BLYP predicts that trigonal B2 N1 P1 (P3m1) (ε_[1-100] = -0.5%, uniaxial) has a calculated band gap of 1.02 eV.
GGA-PBEsol gives cubic Ca1 Mg4 Sc1 (F-43m) a calculated band gap of 0.00 eV.
AM05 predicts that orthorhombic Ge1 Ni1 Ti1 (Pnma) (+2.4% (010) biaxial strain) has a calculated band gap of 0.00 eV.
GGA-PBEsol gives monoclinic ordered Si0.5Ge0.5 (Cm) (+1.6% (010) biaxial strain) a calculated band gap of 0.31 eV. Measurements on Si0.5Ge0.5 (alloy, amorphous) find an optical gap of 1.45 eV (film, hydrogenated a-Si,Ge:H, about 50 at.% Ge, glow discharge, Tauc plot).
PBE+D3(BJ) gives hexagonal ordered In0.5Ga0.5Se (P-6m2) a calculated band gap of 0.40 eV.
GGA-PBEsol predicts that orthorhombic Hf1 O6 Sc2 Sr1 (Imm2) (+1.5% (001) biaxial strain) has a calculated band gap of 3.84 eV.
rev-vdW-DF2 gives monoclinic ordered GeS0.125Se0.875 (Cm) (ε_[010] = -2.25%, uniaxial) a calculated band gap of 0.75 eV.
r²SCAN+rVV10 gives Ta2O5 (Cmmm) (+2.4% uniaxial strain along [010]) a calculated band gap of 2.70 eV. In experiments on unstrained Ta2O5 (phase not stated), the band gap is 4.2 eV (300 K).
HSE06 hybrid DFT predicts that orthorhombic Cr2 F8 Li1 Na1 (Immm) has a calculated band gap of 5.04 eV.
GGA-PBEsol gives trigonal Al1 As1 In2 Sb2 (P3m1) (using the In2GaAsSb2 cell parameters) a calculated band gap of 0.00 eV.
HSEsol predicts that PbHfO3 (Pm-3m) (on the lattice of PbRuO3) has a calculated band gap of 3.35 eV. In experiments on unstrained PbHfO3 (perovskite, Pbam), the band gap is 3.4 eV (optical measurement).
PW91 gives RuGa (P4/mmm) (at 3 GPa) a calculated band gap of 0.00 eV.